{"compound": "Zn4Se3O", "space_group": "P-43m", "method": "PBE", "volume [Å³/atom]": 20.2}
{"compound": "Nb2ZrC", "space_group": "P63/mmc, No. 194", "method": "PET-OMat-S (machine-learned potential)", "volume [Å³/atom]": 16.6}
{"compound": "B2 ScPt", "space_group": "Pm-3m, No. 221", "method": "revPBE", "volume [Å³/atom]": 18.4, "experimental value": "volume = 17.48 Å³/atom (diffraction)"}
{"compound": "TiSi3C4", "space_group": "P-4m2, No. 115", "method": "PET-OMat-S (machine-learned potential)", "volume [Å³/atom]": 11.2}
{"compound": "cubic antiperovskite Na3OCl", "method": "optB86b-vdW", "volume [Å³/atom]": 18.1, "experimental value": "volume = 18.18 Å³/atom (diffraction)"}
{"compound": "L12 Pd3Sn", "method": "PBE", "volume [Å³/atom]": 16.5, "experimental value": "volume = 15.61 Å³/atom (diffraction)"}
{"compound": "IrPd3", "space_group": "Pm-3m", "method": "revPBE", "volume [Å³/atom]": 15.2}
{"compound": "berndtite (tin disulfide)", "space_group": "P-3m1, No. 164", "system": "uniaxial [1-100] strain of -2.25%", "method": "PBEsol+D3", "volume [Å³/atom]": 21.5}